Calculated properties

According to PBE, SnSi5C4Ge2 (P3m1, #156) (biaxial ε∥ = +1%, (10-10) plane) has a calculated band gap of 0.00 eV.

At the revPBE+D3(BJ) level, L10 AuCu (P4/mmm, #123) (biaxial ε∥ = -2%, (001) plane) shows a calculated band gap of 0.00 eV.

At the PBE0 level, Al2Se2ClBr (Pmm2, #25) (biaxial ε∥ = -2.4%, (001) plane) shows a calculated band gap of 2.39 eV.

In the lab, YNbO4 (C2/c) at ambient pressure shows a band gap of 4.1 eV (powder, absorption edge and luminescence excitation). According to LDA, YNbO4 (Cmmm, #65) (at 3 gigapascals) has a calculated band gap of 2.28 eV.

According to PBE0@PBE, Li5AgO2S (P4/mmm, #123) (uniaxially strained by +1.5% along [100]) has a calculated band gap of 4.22 eV.

Measurements on GaAs0.25P0.75 (alloy, F-43m) find a band gap of 2.12 eV (300 K, indirect, single-crystal epitaxial film, optical measurement). At the PBE+D4 level, ordered GaAs0.25P0.75 (P-43m, #215) (uniaxially strained by +2.4% along [110]) shows a calculated band gap of 1.11 eV.

According to LDA+SOC, HfSeTe (P-6m2, #187) has a calculated band gap of 0.00 eV.

According to HSEsol, LaTaO4 (P-4m2, #115) has a calculated band gap of 3.42 eV.